Computed values

Calculations on V$_{3}$ZrO$_{9}$ [P2$_{1}$, No. 4] with r²SCAN+U yield a shear modulus of 42 GPa and a modulus of elasticity of 104 GPa.
Calculations on AlIn$_{3}$P$_{4}$ [I$\bar{4}$2m, No. 121] with hybrid DFT (HSE06) yield a computed band-gap energy of 1.99 eV. When AlIn3P4 (alloy, P63mc) is measured, the band gap is 2.05 eV (nanostructure, 300 K, cathodoluminescence).